Crystal, Symmetry, Method, Result, lab value
beta-PbO, "Pbcm, No. 57", HSE06 hybrid DFT, theoretical minimum direct band gap 3.46 eV, "PbO (P4/nmm): smallest direct gap = 2.84 eV (300 K, optical absorption)"
Cs2LiYF6, "Fm-3m, No. 225", HSE06 hybrid DFT, theoretical minimum direct band gap 9.52 eV; ρ_calc 4.52 g/cm3; energy relative to competing phases 46 meV atom⁻¹, -
Bi2TeS2, P3m1, HSE06 hybrid DFT, theoretical minimum direct band gap 1.43 eV, -
BaCuScS3, "Cmcm, No. 63", HSE06 hybrid DFT, theoretical minimum direct band gap 2.04 eV; ρ_calc 4.43 g/cm3; energy relative to competing phases -60 meV atom⁻¹, "band gap = 2.06 eV (powder, diffuse reflection spectroscopy)"
MgZn2As2, "P-3m1, No. 164", HSE06 hybrid DFT, theoretical minimum direct band gap 1.48 eV; ρ_calc 5.26 g/cm3, -
Sr2CoH6I, "R3m, No. 160", HSE06 hybrid DFT, theoretical minimum direct band gap 4.44 eV, -
SnBO2F, C2, HSE06 hybrid DFT, theoretical minimum direct band gap 4.21 eV, -
Cu3BO3, "R32, No. 155", HSE06 hybrid DFT, theoretical minimum direct band gap 1.20 eV; ρ_calc 4.93 g/cm3, -
K2AgPBr6, Fm-3m, HSE06 hybrid DFT, theoretical minimum direct band gap 2.28 eV, -
CaAl2As2, "R-3m, No. 166", HSE06 hybrid DFT, theoretical minimum direct band gap 1.66 eV, -
NaBrF4, I4/mcm, r2SCAN meta-GGA, theoretical minimum direct band gap 3.55 eV, -
alpha-MnS, Fm-3m, HSE06 hybrid DFT, theoretical minimum direct band gap 3.42 eV, -